Calculated properties

Mo2 Ta1 W6 (Imm2)
functional: EAM (force field)
compression modulus: 279 GPa

Sn3Ge2Si7 (Cm), C substituting for Ge (next to 4 Si), 1 in 6
functional: r²SCAN
a-axis lattice constant: 13.20 Å
lattice constant b: 3.988 Å
cell parameter along the c axis: 11.46 Å
average distance from the dopant site to its 4 nearest neighbors: 2.013 Å
change in average atomic volume: -3.913 %

Cl6 Li1 Pb1 Rb1 (P312), (11-20) facet, 9.9 Å thick layer
functional: HSE
specific surface energy: 0.2 J m-2

O4 Ti1 V1 (C222_1), (110) facet, 4.6 Å thick layer
functional: r²SCAN
VBM depth below vacuum: 6.0 eV

ordered Ga0.5Al0.5Sb (Pca2_1)
functional: PET-OMat-S (machine-learned potential)
atomic volume: 27 Å³/atom

In1 Sn1 Zn1 (F-43m)
functional: GGA-PBEsol
remark: doubtful
mean density of states in a window of roughly ±0.2 eV centred on EF: 0.497 states/eV per atom
avg. Fermi velocity vF: 11.18 10⁵ m/s

Ca1 Ir1 La1 (Pnma), neutral Ir vacancy defect (v_{Ir}), supercell size: 24 atoms, reference: pure elements
functional: PET-OMat-S (machine-learned potential)
ΔEf: 1.8 eV

Mg1 Na1 Sb1 (P4/nmm), (101) facet, 11.8 Å thick layer
functional: PBEsol+D3(BJ)
calculated energy gap: 0.6 eV

C4 Mo2 Ta1 W1 (P3m1), (11-20) facet, 7.3 Å thick layer
functional: r²SCAN
mean density of states in a window of roughly ±0.2 eV centred on EF: 0.533 states/eV per atom

Al4 Co1 Cu1 Ru2 (P4mm), (110) facet, 8.4 Å thick layer
functional: GGA-PBEsol
vacuum work function: 4.8 eV

Ba1 Sn2 Te3 (P-1)
functional: PET-OMAD-S (machine-learned potential)
lowest zone-center optical phonon frequency (negative if imaginary): -28.51 1/cm

In1 Pd2 Ti1 (P6_3/mmc)
functional: r²SCAN+SOC
mean density of states in a window of roughly ±0.2 eV centred on EF: 0.363 states/eV per atom

HfNi7As2 (I4/mmm), (100) surface, 3.7 Å film
functional: GGA-PBEsol
mean density of states in a window of roughly ±0.2 eV centred on EF: 0.490 states/eV per atom

ZrS2 (R-3m), sheet, 2 layers
functional: r²SCAN+D3(BJ)
VBM depth below vacuum: 6.8 eV
measured: ZrS2 (P-3m1): ionisation energy 6.9 eV (single crystal, (001) face, photoemission threshold)

Zn8S3O2SeTe2 (Pmm2)
functional: MACE-MPA-0 (machine-learned potential)
atomic volume: 20 Å³/atom

Be2 Hf1 (P6/mmm), (11-20) facet, 5.6 Å thick layer
functional: HSE
mean density of states in a window of roughly ±0.2 eV centred on EF: 0.475 states/eV per atom